Computed values

According to DFT (r2SCAN), rhombohedral PdCo2RhO6 (palladium cobalt rhodium oxide) (#146) (R3 order with 75% unlike pairs) (remark: doubtful: the run may have ended in a false, metastable or unconverged electronic or spin state) has a magnetic moment per atom of 0.22 Bohr magnetons per atom. According to DFT-PBEsol, LiNbPtZn (F-43m) has a K0 of 164 GPa. According to DFT (r2SCAN), tetragonal Co-Al compound CoAl5 (#123) (on the lattice of AgAl5) has an elastic tensor component C33 of 113.4 GPa, an elastic tensor component C44 of 13.58 GPa, a VRH Poisson's ratio of 0.290, a polycrystalline longitudinal sound velocity of 5.636 km s⁻¹, a S-wave velocity of the polycrystalline material of 3.063 km s⁻¹ and a Debye temperature derived from elastic moduli of 402.7 K. According to DFT (LDA), trigonal MoCoGaC (molybdenum cobalt gallium carbide) (#164) has a density of states N(E) averaged over approximately EF ± 0.2 eV of 0.428 states/eV per atom. At the DFT (r2SCAN) level, tetragonal Sr2NiWO6 (+1% uniaxial strain along [001]) shows an atomic volume of 12.3 Å³/atom. Experiment gives unstrained Sr2NiWO6 (I4/m) a volume of 12.22 Å³/atom (diffraction). According to mBEEF, hexagonal Na2AgCuTe2 (sodium silver copper telluride) (#187) has an E_f of -0.59 eV/atom. According to r2SCAN-L, tetragonal Mn-Fe-Pd compound MnFePd2 (#139) (remark: not the ground state) has an E_f of -0.11 eV/atom. According to DFT (LDA), orthorhombic V-Fe-Co-Ni compound VFeCoNi (#47) has an E_f of -0.25 eV/atom. According to EAM (force field), tetragonal Co-Ni compound Co3Ni (#123) has a K0 of 178 GPa. At the hybrid DFT (HSE06) level, trigonal Pb3Au2Zn2P4 (lead gold zinc phosphide) (#164) (+1.2% shear strain between [11-20] and [0001]) shows a calculated Eg of 0.00 eV. According to DFT (r2SCAN), orthorhombic Pd-Fe-Co compound Pd2FeCo (#44) (on the lattice of Mn2FeCo) has a calculated Eg of 0.00 eV. According to EAM (force field), cubic Ta-Pd compound TaPd7 (#225) (remark: without LO-TO splitting) has a top zone-centre optical mode of 209 1/cm. At the r2SCAN+D3(BJ) level, CF5NS2 (P-1) (+2% biaxial strain in the (100) plane) shows a CBM effective mass of 3.19 mₑ. According to DFT (LDA), tetragonal Sc-Co-Ga compound Sc2CoGa (#123) has an elastic tensor component C13 of 94.06 GPa, an elastic tensor component C33 of 133.6 GPa, an elastic tensor component C44 of 59.70 GPa, a largest on-site spin moment of 0.000 μ_B, a VRH Poisson's ratio of 0.329 and a polycrystalline longitudinal sound velocity of 5.465 km s⁻¹. At the optB88-vdW level, triclinic Ag2Zn2AlGaTe6 (#1) (remark: doubtful: it includes the strain energy of another functional's geometry) shows an E_f of -0.34 eV/atom. At the DFT (LDA) level, tetragonal Cd6InSb (cadmium indium antimonide) (#139) shows an atomic volume of 22.0 Å³/atom.